Simulation summary

ZnTlGaO$_4$ (R3m, rhombohedral), -2% uniaxial strain parallel to [11$\bar{2}$0]
functional: PET-OMAD-S (machine-learned potential)
E(ε) − E(0): 1.969 meV per atom
uniaxial normal stress (compression negative): -2.582 GPa

TiMo$_3$S$_8$ (P$\bar{6}$m2, hexagonal)
functional: r2SCAN+rVV10
average volume per atom: 18.3 A^3/atom

BaPbZr$_2$O$_6$ (Pmm2, orthorhombic)
functional: DFT (LDA)
remark: doubtful
hole effective mass (harmonic mean over directions): 1.684 m_e

ordered Mg$_{0.6}$Zn$_{0.4}$O (R$\bar{3}$m, rhombohedral)
functional: DFT (LDA)
remark: doubtful: it includes the strain energy of another functional's geometry
formation enthalpy: -2.52 eV per atom

ordered Sn$_{0.25}$Si$_{0.25}$Ge$_{0.5}$O$_2$ (C2/m, monoclinic), C2/m ordering, 33% unlike pairs
functional: DFT (PBE)
calculated band gap: 1.30 eV

2H-AgGaO2 (P63/mmc)
functional: DFT (PBEsol)
calculated density: 7.293 g/cm^3
average nearest-neighbour interatomic distance: 2.018 Å
lattice parameter a: 2.988 Å
c: 12.34 Å
⟨d⟩ from the Ga site to its 6 NNs: 1.998 Å

wurtzite Si$_{0.5}$Ge$_{0.5}$ (P6$_3$mc, hexagonal)
functional: HSE06@PBE
calculated E$_g$ (direct): 0.941 eV

zinc-blende aluminum nitride
functional: PBE0
calculated E$_g$ (direct): 6.432 eV
expt.: AlN (F-43m): smallest direct gap = 5.93 eV (film, spectroscopic ellipsometry)

FeIr$_2$NbO$_8$ (Imm2, orthorhombic)
functional: MACE-MPA-0 (machine-learned potential)
bulk modulus B$_0$: 221 GPa

ZrRuN$_2$ (P3m1, trigonal), at a pressure of 10 GPa
functional: optB88-vdW
density of states within about 0.2 eV of the Fermi energy: 0.426 states/eV per atom

ordered In$_{0.25}$Ga$_{0.75}$N (Cm, monoclinic), +1% equibiaxial strain in (100), other strain components zero
functional: DFT (LDA)
effective mass of electrons: 0.09 m_e

Ba$_2$CrFeO$_5$ (Cc, monoclinic)
functional: DFT (r2SCAN)
net magnetic moment μ: 0.00 Bohr magnetons per atom

hcp Rb (P63/mmc)
functional: DFT (PBEsol)
average volume per atom: 86.4 A^3/atom
expt.: Rb (Im-3m): volume = 88.70 Å³/atom (90 K, diffraction)

Pb$_2$V$_2$Te$_5$ (P$\bar{3}$m1, trigonal)
functional: rSCAN
calculated band gap: 0.00 eV

ordered Zr$_{0.5}$Ti$_{0.5}$SeTe, isolated sheet, strained +1.5% along both in-plane axes
functional: PW91
remark: doubtful
work function: 5.00 eV

PtSnWSe$_6$ (P3m1, trigonal)
functional: DFT (LDA)
density of states within about 0.2 eV of the Fermi energy: 0.195 states/eV per atom

ordered ZnIn$_{0.5}$Al$_{1.5}$O$_4$ (Cm, monoclinic), -1.5% isotropic strain within the (100) plane
functional: DFT (PBE)
E(ε) − E(0): 5.460 meV per atom
average in-plane stress (tensile positive): -5.323 GPa

Zn$_6$S$_5$Se (P3m1, trigonal)
functional: Stillinger-Weber (force field)
average volume per atom: 20.3 A^3/atom

Sn$_2$Ga$_2$S$_5$ (P$\bar{3}$m1, trigonal), with the lattice vectors of Ge$_2$Ga$_2$S$_5$
functional: DFT (r2SCAN)
density of states within about 0.2 eV of the Fermi energy: 0.160 states/eV per atom

Pb$_3$SnTi$_2$O$_9$ (Pmm2, orthorhombic), +3.6% equibiaxial strain in (010), other strain components zero
functional: DFT (PBE)
E(ε) − E(0): 14.66 meV per atom
average in-plane stress (tensile positive): 4.355 GPa

double perovskite Cs2AgInF6 (Fm-3m)
functional: r2SCAN+D3(BJ)+SOC
formation enthalpy: -2.66 eV per atom

Zn2SSe (P-4m2), +3% biaxial strain in the (100) plane
functional: DFT (PBEsol)
wavenumber of the lowest-lying optical phonon at the Brillouin zone centre (negative if imaginary): 78.89 cm-1

RhCu$_3$ (Cmmm, orthorhombic), +0.75% isotropic strain within the (001) plane
functional: DFT (PBE)
remark: doubtful
average in-plane stress (tensile positive): 2.028 GPa

paraelectric lithium niobate, at a pressure of 4 GPa
functional: DFT (PBE)
hole effective mass (harmonic mean over directions): 1.796 m_e